PET-OMat-S (machine-learned potential) predicts that cubic trimolybdenum silicide (Fm3̄m) has a V/N of 15 A^3/atom. In experiments on Mo3Si (Pm-3n), the volume is 14.58 Å³/atom (diffraction).
r2SCAN gives trigonal Ga₈N₅P₃ (P3m1) a V/N of 14 A^3/atom.
PET-MAD-S 1.6 (machine-learned potential) predicts that WTeMoO9 (P3m1) has a V/N of 14 A^3/atom.
rigid-ion Morse (force field) predicts that TiGeO4 (Pmmm) (+1% uniaxial strain along [100]) has a V/N of 10 A^3/atom.
PBEsol predicts that hexagonal close-packed yttrium (+1.2% biaxial strain in the (0001) plane) has a V/N of 32 A^3/atom. Measurements on unstrained Y (P63/mmc) find a volume of 33.01 Å³/atom (diffraction).
SCAN predicts that B20 ruthenium monosilicide has a V/N of 13 A^3/atom.
PET-OMAD-S (machine-learned potential) gives B8 aluminum arsenide a V/N of 18 A^3/atom. In the lab, AlAs (F-43m) shows a volume of 22.67 Å³/atom (diffraction).
PBE gives orthorhombic BiSbO₂Te₂ (Cmmm) (at 6 GPa) a V/N of 23 A^3/atom.